Simulation summary

1. CdAl2 [Immm], (100) surface, 7.2 Å film: GGA-PBEsol (remark: doubtful) N(E) within ~0.2 eV of E_F 0.412 states/eV per atom
2. AgCu2Sn2 [C2/m]: PET-OMAD-S (machine-learned potential) lowest q = 0 optical phonon frequency ν_opt (minus sign if imaginary) 31.45 cm^-1
3. Al3GaO6 [Cm]: GGA-PBE calculated width of the largest electronic gap close to E_F 3.879 eV, calculated energy of the lowest unoccupied state relative to the highest occupied state 3.879 eV; vs experiment: Al3GaO6 (alloy, R-3c): band gap = 7.88 eV (film, XPS energy-loss onset)
4. GeSn2S3Se3 [Cm], sheet, N = 2 layers: PBE0@PBE calculated minimum direct energy gap 1.789 eV
5. In4AlP5 [Imm2]: GGA-PBE formation energy from the elements -0.30 eV/atom
6. Ga2Al2P3As [Cm], (010) surface plane, slab thickness = 7.9 Å: GGA-PBE CBM depth below vacuum 4.17 eV
7. Li3AgCl3Br [I4mm]: GGA-PBE lowest q = 0 optical phonon frequency ν_opt (minus sign if imaginary) 44.37 cm^-1
8. TaW7N8 [Pm], neutral W vacancy (site 2 of 7), 32-atom cell: r²SCAN+D3(BJ)-ATM+SOC N(E) within ~0.4 eV of E_F 0.379 states/eV per atom
9. HfZr2TaO8 [I-42m]: GGA-PBEsol (remark: doubtful) N(E) within ~0.4 eV of E_F 0.370 states/eV per atom
10. Al5P3As2 [R3m], (11-20) surface plane, slab thickness = 5.9 Å: HSEsol (remark: doubtful: the step to a band edge, which was taken from another method's bands, may not hold here) CBM depth below vacuum 5.05 eV
11. ZnSiN2 [P3m1]: GLLB-SC m_h* (harmonic average over directions) 0.701 m_0
12. BaPd2SbBi [Pmm2], (010) surface plane, slab thickness = 12.2 Å: GGA-PBE specific surface energy 0.57 J/m²